Simulation summary

Task: estimate the MACE-MPA-0 (machine-learned potential) result for cubic perovskite strontium manganese trioxide (at 4.5 GPa).
Answer: volume 11.3 Å³ per atom
When SrMnO3 (P63/mmc) at ambient pressure is measured, the volume is 11.64 Å³/atom (diffraction).

Q: What does PBE+D4 give for AlInGa₆N₈ (space group P-42m, No. 111) (+1% biaxial strain in the (001) plane)?
A: The E_strain is 1.761 meV/atom and the mean in-plane normal stress in the tension-positive convention is 2.292 GPa.

Task: estimate the PET-OMat-S (machine-learned potential) result for grattarolaite (Fe₃PO₇) (space group R3m, No. 160) (+2.4% biaxial strain in the (0001) plane, other dimensions held) (remark: not the ground state).
Answer: E_strain 11.53 meV/atom and mean in-plane normal stress in the tension-positive convention 6.130 GPa

Q: What does LDA give for ReTiSe₄ (space group P-6m2, No. 187)?
A: The magnetization M is 0.00 Bohr magnetons per atom.

Task: estimate the PET-OMat-S (machine-learned potential) result for Al₈Cu₃Pt (space group C222, No. 21) (remark: without LO-TO splitting).
Answer: highest Γ-point phonon frequency 310 cm-1

Task: estimate the LDA result for NaTiS2 (space group R-3m).
Answer: DOS near E_F (about ±0.2 eV) 0.579 states/eV per atom and average Fermi velocity 3.271 10⁵ m/s

Q: What does LAK give for TaBiSr₂O₆ (space group P4/mmm, No. 123) (remark: doubtful: it includes the strain energy of another functional's geometry)?
A: The E_f is -2.57 eV per atom.

Task: estimate the PBEsol result for Al₃NiRu₂ (space group Cmmm, No. 65) (+1.5% biaxial strain in the (001) plane).
Answer: E_strain 6.525 meV/atom and mean in-plane normal stress in the tension-positive convention 5.407 GPa

Q: What does LDA give for tin monocarbide (space group R3m, No. 160) (remark: doubtful: it includes the strain energy of another functional's geometry)?
A: The E_f is 0.84 eV per atom.

Q: What does r2SCAN give for antifluorite dimagnesium stannide (at 6 GPa)?
A: The lattice parameter a is 6.521 Å, the crystal density is 4.008 g cm⁻³, the mean nearest-neighbour distance is 2.824 Å, the shortest Mg–neighbor distance in the first coordination shell is 2.824 Å, the longest center-to-vertex distance in the Mg coordination polyhedron is 2.824 Å and the (V − V_0)/V_0 is -9.867 %.
Measurements on Mg2Sn (antifluorite, Fm-3m) at ambient pressure find a = 6.762 Å and a density of 3.59 g/cm³.

Task: estimate the r2SCAN result for InAl₃As₄ (space group P-43m, No. 215).
Answer: calculated band gap 1.89 eV

Task: estimate the PET-OMat-S (machine-learned potential) result for tantalum(IV) carbide (space group P-62m, No. 189).
Answer: volume 12.3 Å³ per atom
Experimentally, TaC (Fm-3m) has a volume of 11.04 Å³/atom (diffraction).

Q: What does PBE give for VHfO₄ (space group P-42₁m, No. 113) (spins ferromagnetic) (remark: doubtful: it includes the strain energy of another functional's geometry)?
A: The E_f is -2.86 eV per atom.

Task: estimate the AM05 result for Al₄CoTh (space group Cmcm, No. 63) (remark: doubtful: it includes the strain energy of another functional's geometry).
Answer: E_f -0.49 eV per atom

Q: What does PBE+D3 give for ZnMgTe₂ (space group P3m1, No. 156) (+1.2% biaxial strain in the (0001) plane)?
A: The volume is 31.3 Å³ per atom.

Task: estimate the PBEsol result for PdGd (space group Cmcm, No. 63) (-1.5% uniaxial strain along [010]).
Answer: volume 22.0 Å³ per atom
As measured, unstrained PdGd (Cmcm) has a volume of 22.41 Å³/atom (diffraction).

Task: estimate the PET-OMAD-S (machine-learned potential) result for divanadium pentoxide (space group P2₁/c, No. 14).
Answer: volume 14.0 Å³ per atom
Experiment gives V2O5 (Pmmn) a volume of 12.80 Å³/atom (292 K, diffraction).

Task: estimate the MACE-MPA-0 (machine-learned potential) result for NbSi₂C₃ (space group P3m1, No. 156).
Answer: volume 11.9 Å³ per atom

Q: What does PBEsol give for Sn₂Cu₃Ag₃ (space group Pm, No. 6) (-1.5% biaxial strain in the (001) plane)?
A: The lattice parameter a is 4.995 Å, the lattice parameter b is 4.451 Å, the lattice constant c is 5.713 Å, the crystal density is 9.830 g cm⁻³, the mean nearest-neighbour distance is 2.728 Å and the shortest Sn–neighbor distance in the first coordination shell is 2.729 Å.

Q: What does PBE+D3(BJ) give for Ti₂Cd₂P₃Cl₃ (space group C2/m, No. 12) (at 6 GPa) (remark: doubtful: the gap is so narrow that the bands may be crossed or inverted)?
A: The calculated band gap is 0.06 eV.

Task: estimate the PET-MAD-S 1.6+D3(BJ) (machine-learned potential) result for Hg₄MgSSe₄ (space group Imm2, No. 44).
Answer: Hill shear modulus 14.22 GPa and aggregate Young's modulus Y (VRH) 38.99 GPa

Q: What does revPBE give for Co₂PtSi₆ (space group Immm, No. 71)?
A: The calculated band gap is 0.00 eV.

Q: What does PBEsol give for Ga₆SbBi₅ (space group Pmm2, No. 25) (+0.8% uniaxial strain along [100])?
A: The volume is 31.2 Å³ per atom.

Task: estimate the PBEsol result for AlGa₃P₄ (space group Amm2, No. 38) (+0.75% biaxial strain in the (001) plane).
Answer: longest center-to-vertex distance in the Al coordination polyhedron 2.367 Å and strain perpendicular to the (001) plane -0.698 %